First-principles data

Task: estimate the r2SCAN result for MgRbSb [P6_3/mmc].
Answer: volume per atom 37.7 Å³ per atom

Q: What does r2SCAN give for the (100) surface of La4GaTe3 [Pm-3m] (remark: on the La2GaTe side of (100), next to Ga and La, at a higher saddle than the lowest, with the bond at 1.92 Å)?
A: The transition-state energy ETS for dissociative adsorption of N2 (r²SCAN) is 0.15 eV.

Q: What does r2SCAN give for the (100) surface of ZnMg3S4 [Pmn2_1]?
A: The surface energy σ is 0.60 J/m2.

Task: estimate the r2SCAN result for V12O19 [P-1].
Answer: formation energy from the elements -2.59 eV/atom

Task: estimate the the study of doping limits (r²SCAN+rVV10, against HSE06's band edges) result for SnMgLi2Se4 [I-42m].
Answer: Fermi-level limit for hole doping, measured upward from the top of the valence band 0.89 eV, E_CBM − E_pin for n-type doping 0.59 eV and minimum of the electron and hole doping limits 0.59 eV

Task: estimate the r²SCAN+rVV10 result for ZnCd3 [P6_3/mmc].
Answer: magnetization M 0.00 μ_B/atom

Task: estimate the r2SCAN result for Mn2KN2 [I4/mmm] (remark: the magnetic order is undecided).
Answer: magnetization M 0.00 μ_B/atom

Task: estimate the PBEsol result for Ga26TlSbAs26 [F-43m].
Answer: shear modulus of elasticity 41 GPa and Young's modulus of elasticity 103 GPa

Q: What does r²SCAN+rVV10 give for Ga5Y4Ba [Cmcm]?
A: The shear modulus of elasticity is 29 GPa and the Young's modulus of elasticity is 69 GPa.

Task: estimate the r2SCAN result for the (101) surface of BeRuTi2 [P4/mmm].
Answer: surface energy σ 2.72 J/m2

Q: What does r2SCAN give for the (113) surface of Cs2As3 [Fddd]?
A: The surface energy σ is 0.17 J/m2.

Q: What does r2SCAN give for Y8Th4Co5Al [Immm]?
A: The formation energy from the elements is -0.14 eV/atom.

Q: What does HSE06 give for HgGeTeO6 [P312]?
A: The calculated smallest direct gap is 3.26 eV and the calculated energy gap including spin-orbit interaction is 2.31 eV.

Q: What does r2SCAN give for the (01-12) surface of La3BiS2 [P-3m1]?
A: The non-dissociative H2 adsorption energy with the r2SCAN functional is -0.10 eV.

Task: estimate the r2SCAN result for Ag2RaGeS4 [I222].
Answer: magnetization M 0.00 μ_B/atom

Task: estimate the r2SCAN result for the (211) surface of InZr3 [Pm-3n].
Answer: surface energy σ 1.68 J/m2

Q: What does r2SCAN give for the (001) surface of HfNi [Pnma] (no spin)?
A: The surface energy σ is 2.09 J/m2.

Q: What does r2SCAN give for HfZrO4 [P-4m2]?
A: The volume per atom is 11.2 Å³ per atom.

Task: estimate the the study of adsorption in HSE06 (starting from r²SCAN's structures) result for the (001) surface of Cu47PdGe6 [P1].
Answer: E_ads of CO (HSE06) -0.90 eV

Q: What does r²SCANh give for TiGe23N32 [C2/m]?
A: The magnetization M is 0.00 μ_B/atom.

Task: estimate the r2SCAN result for cubic NiP2 [Pa-3].
Answer: K0 157 GPa

Task: estimate the r2SCAN result for the (100) surface of Al10Ga4Ca2Sr10O32Te [I-4].
Answer: surface energy σ 1.02 J/m2

Task: estimate the r2SCAN result for ilmenite-type LiTaO3 [R-3].
Answer: volume per atom 11.2 Å³ per atom
When LiTaO3 (R3c) is measured, the volume is 10.57 Å³/atom (293 K, diffraction).

Q: What does r²SCAN+U give for MoB2O6 [Pmn21]?
A: The D_calc is 3.28 g/cm^3 and the decomposition energy (negative if stable) is 33 meV atom⁻¹.